Ge3SSeTe [Cm, no. 8]
functional: DFT-HSE06
calculated smallest direct gap: 0.956 eV

InN, film with its surfaces parallel to the (11-20) planes, thickness of about 7 Å, with substitution of the outermost In by Ga
functional: DFT-PBE
calculated smallest direct gap: 0.804 eV

zinc-blende CdS [F-43m], (110) surface, 12.4 Å film
functional: DFT-HSE06
calculated smallest direct gap: 2.566 eV
lab value: bulk CdS (sphalerite, F-43m): band gap 2.4 eV

BiSbS3 [R3m], sheet, 2 layers
functional: HSE06@PBE
calculated smallest direct gap: 1.075 eV

ordered Ga0.5Al0.5As (11-20) [R3m, no. 160], slab thickness = 4.0 Å
functional: BLYP
calculated smallest direct gap: 2.081 eV

chalcopyrite AgGaS2 (110) [I-42d, no. 122], slab thickness = 14.0 Å
functional: PBE0@PBE
calculated smallest direct gap: 3.425 eV
lab value: bulk AgGaS2 (I-42d): band gap 2.56 eV

chalcopyrite MgSiAs2 [I-42d], (110) surface, 8.4 Å film
functional: WC
calculated smallest direct gap: 0.899 eV
lab value: bulk MgSiAs2 (I-42d): band gap 1.83 eV

chalcopyrite-type CuPN2 (110), slab thickness = 6.2 Å
functional: DFT (LDA)
calculated smallest direct gap: 1.798 eV

PtS2 [P-3m1], sheet, 1 layer
functional: DFT-r2SCAN
calculated smallest direct gap: 2.162 eV

ordered Zr0.5Hf0.5O2 (100) [I-4m2, no. 119], slab thickness = 4.0 Å
functional: DFT-PBE
calculated smallest direct gap: 4.761 eV

ordered Mg0.5Cd0.5S (11-20) [R-3m, no. 166], slab thickness = 7.6 Å
functional: DFT-r2SCAN
calculated smallest direct gap: 1.343 eV

LiAgTe (110) [F-43m, no. 216], slab thickness = 6.9 Å
functional: HSE06@PBE
calculated smallest direct gap: 2.209 eV

1T-HfSe2, nanosheet, 4-layer
functional: HSE06@PBE
calculated smallest direct gap: 2.328 eV
lab value: bulk HfSe2 (1T, P-3m1): smallest direct gap 2.02 eV (reflectivity)

w-BN (11-20) [P6_3mc, no. 186], slab thickness = 3.8 Å
functional: HSE06@PBE
calculated smallest direct gap: 4.165 eV
lab value: BN (hexagonal (layered), P63/mmc): smallest direct gap 6.42 eV (film, 300 K, photocurrent excitation spectroscopy)

zinc-blende SiGe [F-43m], (110) surface, 9.8 Å film, hydrogen-capped
functional: GLLB-SC
calculated smallest direct gap: 1.682 eV

Pb5S3Se2 [Immm], (010) surface, 6.1 Å film
functional: DFT-r2SCAN
calculated smallest direct gap: 1.875 eV